DFT results

* Ca$_{2}$MgPd$_{4}$Ge$_{3}$ (#115): r²SCAN permittivity at 633 nm (ε1) -9.3, permittivity at 633 nm (ε2) 10
* β-Ti$_{2}$Se: r²SCAN volume 16.2 Å³/atom; vs observed: Ti2Se (Pnnm): volume 16.46 Å³/atom (diffraction)